Calculations on Li2Ba in P6/mmm with PBE yield a ρ of 2.224 g/cc, a mean nearest-neighbour distance of 3.317 Å, an a of 5.292 Å, a lattice constant c of 4.657 Å and a ⟨dNN⟩ (Li site, 3-fold coordination) of 3.055 Å.
With SevenNet-0 (machine-learned potential), we obtain for Nb3ZrO8 in Pmm2 a softest optical mode frequency at q = 0 (negative if unstable) of 19.87 cm^-1.
Calculations on alpha-Sn in Fd-3m with PBEsol yield a Poisson's ratio νH in the Hill approximation of 0.276, a calculated Vickers hardness (empirical relation) of 3.331 GPa, a polycrystalline longitudinal sound velocity of 3.555 km s⁻¹, a S-wave velocity of the polycrystalline material of 1.977 km s⁻¹ and a Debye temperature from elastic constants of 200.5 K. When Sn (Fd-3m) is measured, the Debye temperature is 210 K (gray). When Sn (I41/amd) is measured, the longitudinal speed of sound is 3.32 km/s (polycrystal, 295 K) and the transverse speed of sound is 1.67 km/s (293 K, isotropic solid). When Sn (beta (white tin), I41/amd) is measured, the Poisson's ratio is 0.33. When Sn (body-centred tetragonal, I41/amd) is measured, the Knoop hardness is 7 kgf/mm².
Calculations on GeO2 in R32 with rigid-ion Morse (force field) yield a VRH shear modulus G of 16.03 GPa, a Young's modulus E in the Hill approximation of 43.53 GPa, an elastic stiffness coefficient c11 of 51.13 GPa, an elastic stiffness coefficient c12 of 29.00 GPa, an elastic stiffness coefficient c13 of 64.70 GPa and an elastic stiffness coefficient c33 of 190.9 GPa. Experimentally, GeO2 (amorphous, glass) has a Young's modulus of 43.3 GPa. Experimentally, GeO2 (tetragonal, P42/mnm) has a shear modulus of 150 GPa (isotropic average).
Calculations on CuAu-I-type Ga2SbAs with PBEsol yield a softest optical mode frequency at q = 0 (negative if unstable) of 59.21 cm^-1.
With PBE+D3(BJ), we obtain for MoW3Se6Te2 in Pm (remark: doubtful) an electron effective mass of 0.63 m_e.
Calculations on HfZrCN in Pmn21 with MACE-MPA-0 (machine-learned potential) yield a volume of 12.3 A^3/atom.
Calculations on Tl4SnS4 in P-43m with PBEsol yield an E_f of -0.29 eV/atom.
Calculations on Co2FeMn in P2/m (+1.2% (010) biaxial strain) with PBEsol (remark: doubtful) yield an average DOS within approximately ±0.2 eV of the Fermi level of 1.214 states/eV per atom.
Calculations on MoLiN2 in R3m with LDA yield an average DOS within approximately ±0.2 eV of the Fermi level of 0.634 states/eV per atom and an average band velocity magnitude at EF of 2.972 10⁵ m/s.
Calculations on Rh3Si2 in P-3m1 (+2% (0001) biaxial strain) with WC yield a calculated bandgap energy of 0.00 eV.
With PBE, we obtain for RbCs5Cl6 in P2/m (remark: doubtful) a reciprocal of the direction-averaged inverse hole effective mass of 1.540 m_e.
Calculations on TiO2-II with optB86b-vdW yield a calculated bandgap energy of 2.63 eV. Experiment gives TiO2 (Pbcn) a band gap of 3.18 eV (powder, nanostructure, valence-loss EELS and UV-VIS diffuse reflectance).
Calculations on InN in F-43m with LDA yield an E − EWZ of 10.88 meV per atom.
Calculations on Ag in R-3m (ε_[1-100] = -3%, uniaxial) with EAM (force field) yield a strain energy of 4.997 meV per atom and a uniaxial stress σ (positive in tension) of -3.040 GPa.
Calculations on In5AlN6 in Cm with r2SCAN+D3(BJ) yield a calculated bandgap energy of 0.33 eV.
Calculations on h-BN in P63/mmc (+0.75% uniaxial strain along [1-100]) with rVV10 yield an electron effective mass of 0.55 m_e.
Calculations on Ni2CoCrB4 in Pm (-1.5% (001) biaxial strain) with PBE yield an a of 3.970 Å, a b-axis length of 2.949 Å, a lattice constant c of 5.471 Å, a ρ of 7.041 g/cc, a mean nearest-neighbour distance of 1.950 Å and a minimum first-shell distance around Cr of 2.131 Å.
Calculations on Al2YScN4 in P2/m with LDA yield a calculated bandgap energy of 0.54 eV.
With PBEsol, we obtain for GeSiCSn in Pmn2_1 (ε_[001] = +2%, uniaxial) an a of 3.708 Å, a b-axis length of 7.353 Å, a lattice constant c of 5.377 Å, a ρ of 5.242 g/cc, a mean nearest-neighbour distance of 2.085 Å and a minimum first-shell distance around C of 1.882 Å.
With PET-OMat-S (machine-learned potential), we obtain for face-centered cubic Hf a K0 of 89 GPa. In experiments on Hf (P63/mmc), the bulk modulus is 109 GPa (300 K).
Calculations on Ni2PdCo in I4/mmm with SevenNet-0 (machine-learned potential) yield an E_f of 0.09 eV/atom.
With PW91+SOC, we obtain for a two-dimensional crystal of GeTe a VBM depth below vacuum of 4.29 eV.
With PBE, we obtain for Ni3Y2Si5 in Ibam a net magnetization of 0.00 μB/atom.
Calculations on GeGa2Te4 in I-4m2 with PBE yield a ρ of 6.128 g/cc, a mean nearest-neighbour distance of 2.814 Å, an a of 5.856 Å, a lattice constant c of 11.42 Å and a ⟨dNN⟩ (Ga site, 6-fold coordination) of 2.886 Å.
Calculations on Ga3Ni2 in P-3m1 with LDA yield an E_f of -0.45 eV/atom.
Calculations on GeSi4C5 in I-4m2 (+2.4% (001) biaxial strain) with PBE yield a reciprocal of the direction-averaged inverse hole effective mass of 0.531 m_e, a strain energy of 14.88 meV per atom and a direction-averaged in-plane stress σip (positive for tension) of 9.032 GPa.
With bond-order (force field), we obtain for Cd6Te5Se in P31m (+2.4% (0001) biaxial strain) a volume of 33.9 A^3/atom.
With PBE, we obtain for Mo2TaSi6 in C222 an average DOS within approximately ±0.2 eV of the Fermi level of 0.299 states/eV per atom.
With PBEsol, we obtain for SiGe5N8 in Pm (ε_[001] = +0.75%, uniaxial) a volume of 12.1 A^3/atom.
Calculations on SnHfO4 in Pmn2_1 (at p = 20 GPa) with PET-OMat-S (machine-learned potential) yield a volume of 11.5 A^3/atom.
Calculations on BiAgF4 in Cmmm with PBEsol yield an electron effective mass of 0.78 m_e.